| Crystal | Space group | Functional | Incompressibility [GPa] | experimental value |
|---|---|---|---|---|
| Au3 H1 Pd1 | P4/mmm, #123 | PBEsol | 182 | - |
| Cu1 O2 Y1 | Pnnm, #58 | r2SCAN+U | 115 | - |
| Al1 As3 In3 Li1 Se2 | Imm2, #44 | r2SCAN+rVV10 | 51 | - |
| InTaO3 | R-3 | r²SCAN | 33 | - |
| La1 O1 Si1 | Cmcm, #63 | r²SCAN | 74 | - |
| Al1 Cs1 Se2 | C2/c, #15 | r²SCAN | 15 | - |
| Bi1 P1 Se3 | R3c, #161 | r²SCAN | 16 | - |
| K2CdZnP2 | Pmm2 | r2SCAN+rVV10 | 39 | - |
| F4 Mo1 Na1 | P21/c, #14 | r²SCAN | 39 | - |
| Ag6 As1 Ge6 Sb5 Se18 | P1, #1 | r²SCAN | 28 | - |
| NaNi2O4 | Pmmn | r2SCAN+U | 93 | - |
| LiAlSi2As4 | I-4 | r²SCAN | 66 | - |
| Ga1 N4 P1 Si1 | Cc, #9 | r²SCAN | 215 | - |
| NdVO4 | P21/c | r²SCAN | 113 | - |
| Mg2FeGaAl2O8 | C2221 | r2SCAN+U | 201 | - |
| Ge2 O6 Pd1 | P42/mnm, #136 | r²SCAN | 246 | - |
| SiS2 (silicon(IV) sulfide) | P-4m2, #115 | r2SCAN+rVV10 | 35 | - |
| Sc2B3O | R-3m | r²SCAN | 120 | - |
| Ag2 Hg1 | Immm, #71 | r²SCAN | 87 | - |
| Nb5TlPb2Te2 | P4/mmm | r2SCAN+rVV10 | 58 | - |
| Mn3 O16 Pb9 | P-4n2, #118 | r2SCAN+U | 64 | - |
| B2 Ta1 W1 | Amm2, #38 | r²SCAN | 330 | Ta0.5W0.5B (alloy, Cmcm): bulk modulus = 337 GPa (radial X-ray diffraction in a diamond-anvil cell) |
| B2O3 (diboron trioxide) | I213, #199 | r²SCAN | 1 | B2O3 (Cmc21): bulk modulus = 169.9 GPa (XRD equation of state) |
| Lu1 O1 Se1 | C2/m, #12 | r²SCAN | 101 | - |